Within r2SCAN+U+rVV10, MnAg2TlCl6 (P1, No. 1) is found to have an average volume per atom of 24.6 Å^3/atom.

Ca2AlCrO5 (Ima2) was studied in r2SCAN+U shifted to the HSE06 gap, where its refractive index n along [100] at λ = 589 nm equals 1.85, its refractive index at 589 nm for light polarized along b equals 1.91 and its real part of the refractive index for E ∥ c at 589 nm equals 1.89.

Within r2SCAN, α-AuTi is found to have a 400–700 nm absorption cross section per volume of a sphere in water in the small-particle limit of 13 μm²/μm³ and a 700–1350 nm absorption cross section per volume of a sphere in water in the small-particle limit of 4.1 μm²/μm³.

Within r2SCAN, La6C3F2 (C2/m, No. 12) is found to have a plasma frequency ωp of 3.35 eV, a Fermi velocity vF (rms) of 4.63 ×10⁵ m/s, a product of resistivity and mean free path of 21.0 ×10⁻¹⁶ Ω m², a smallest principal plasma frequency of 2.63 eV, a maximum plasma energy ħω_p of 3.68 eV and a figure of merit ρλ along the optimal transport axis of 17.6 ×10⁻¹⁶ Ω m².

Experiment gives Au5Rb (P6/mmm) a volume of 21.29 Å³/atom (diffraction). Within r2SCAN, Au5Rb (P6/mmm, No. 191) is found to have an average volume per atom of 22.0 Å^3/atom.

DyFe2PaO8 (I-4m2) was studied in HSE06 (remark: 4f levels left out), where its calculated minimum vertical gap between the valence and conduction bands equals 1.75 eV and its calculated band gap with SOC equals 1.45 eV.

Within r2SCAN, Zn3PuAs3 (R-3, No. 148) is found to have a principal EFG component Vzz at the Zn site of 1.51 ×10²¹ V/m², an EFG asymmetry parameter η at the Zn site of 0.43, an absolute value of eQV_zz/h at the zinc nucleus of 4.45 MHz, a Zn NQR frequency ν_NQR (highest line) of 1.29 MHz, a principal EFG component Vzz at the As site of 4.63 ×10²¹ V/m² and an EFG asymmetry parameter η at the As site of 0.68.

Within r2SCAN+rVV10, NpBa2Rb3Se6 (C2/m, No. 12) is found to have an average volume per atom of 35.2 Å^3/atom.

Within r2SCAN, OsBi6O12 (R-3, No. 148) is found to have a N(EF) with SOC of 0.12 per eV per atom.

Ba3Ge6O12N2 (P-3, No. 147) was studied in r2SCAN, where its electron occupation of the 5p subshell per barium atom equals 5.9, its band center ε_5p − E_VBM of occupied Ba states equals -10.21 eV, its electron occupation of the 4s subshell per germanium atom equals 0.6, its band center ε_4s − E_VBM of occupied Ge states equals -7.26 eV, its electron occupation of the 4p subshell per germanium atom equals 1.0 and its band center ε_4p − E_VBM of occupied Ge states equals -3.98 eV.

HgMg2S3 (Fdd2, No. 43) was studied in r2SCAN, where its modulus of rigidity (G) equals 18.8 GPa, its E equals 51.0 GPa, its Poisson's ratio (μ) equals 0.36, its density ρ equals 4.04 g/cm^3, its K equals 59.0 GPa and its universal anisotropy index A^U equals 1.3.

PdSiF6 (R-3, No. 148) was studied in r2SCAN, where its electron occupation of the 4d subshell per palladium atom equals 8.2, its band center ε_4d − E_VBM of occupied Pd states equals -1.09 eV, its electron occupation of the 3p subshell per silicon atom equals 0.6, its band center ε_3p − E_VBM of occupied Si states equals -5.79 eV, its electron occupation of the 2p subshell per fluorine atom equals 5.6 and its band center ε_2p − E_VBM of occupied F states equals -3.57 eV.